Simulation summary

Compound; Space group; Case; Functional; Remark; Result; lab value
ZrPdZn; P63/mmc; -; r2SCAN; -; calculated band gap 0.00 eV; -
Nb4O9(O2); P1; -; r2SCAN; -; "density 4.61 g/cm3; formation energy ΔEcp relative to the most competing phases 93 meV atom⁻¹; cohesive energy 6.40 eV per atom"; -
Mo₆AcS₈; R3̄; -; r2SCAN; -; incompressibility 85 GPa; -
Ti2CuAuSi2; Pmn21; -; r2SCAN; -; V/N 14.7 Å³/atom; -
BiPbKTeO₆; P2₁; -; r²SCANh; -; V/N 15.0 Å³/atom; -
Ta₂Zr₆BaSb₄S₂₄; P3̄1m; -; r2SCAN; -; "density 3.50 g/cm3; cohesive energy 4.87 eV per atom"; -
MnMoO4; C2/m; -; r²SCAN+U; -; V/N 13.4 Å³/atom; volume = 14.23 Å³/atom (diffraction)
Ag₆TeO₈; R3̄; -; r2SCAN; -; net magnetization 0.00 μB per atom; -
Nb2MoSb; P42/mmc; interstitial H; r2SCAN; in a cell of 8 atoms; "binding energy (BE) of one additional H atom -0.24 eV; volume change on inserting one H atom 3.2 Å³"; -
RhNiFe₂SbAs₇(010) surface; P1; slab: large; r2SCAN; -; "Ead of H using r²SCAN -0.28 eV; Ead of O using r²SCAN 0.57 eV; hydrogen adsorption energy minus oxygen adsorption energy with the r2SCAN meta-GGA functional -0.85 eV"; -
ZnCs₂Te₂; Ibam; -; r²SCAN+rVV10; -; V/N 41.9 Å³/atom; -
LiHgGaS3; Cc; -; HSE06; -; calculated band gap 2.82 eV; -
KH₂S₃; P1̄; -; r²SCAN+rVV10; -; "density 1.85 g/cm3; formation energy ΔEcp relative to the most competing phases 23 meV atom⁻¹; cohesive energy 2.96 eV per atom"; -
TiZrSi; P4/nmm; -; r2SCAN; the magnetic order is undecided; "maximum magnetic moment on an individual atom 0.65 μB; μ0M 0.00 T; magnitude of the spin polarisation P at the Fermi energy 0.00 %; energy advantage of parallel spin alignment over the best alternative arrangement -2 meV per magnetic atom"; -
TiSr₂GeO₆; Fm3̄m; -; r2SCAN; -; "self-trapping energy of the hole polaron 0.20 eV; energy of the self-trapped hole level above the valence band maximum 1.21 eV"; -
Pb₂Ni₅Ti; I4/mmm; -; r2SCAN; -; net magnetization 0.00 μB per atom; -